First-principles data

- NaLiCoS<sub>2</sub> in Cm, #8: HSE06 net moment 0.00 μB/atom
- CaAuIn in Pnma, #62, at p = 3 GPa: r²SCAN lattice constant a 7.246 Å, lattice constant b 4.568 Å, lattice constant c 8.326 Å, density 8.480 g/cm³, mean distance to the nearest neighbour 2.867 Å, shortest distance from In to its first shell of neighbours 2.758 Å; vs experiment: CaAuIn (Pnma): a = 7.382, b = 4.594, c = 8.394 Å (diffraction, on the paper's own axes)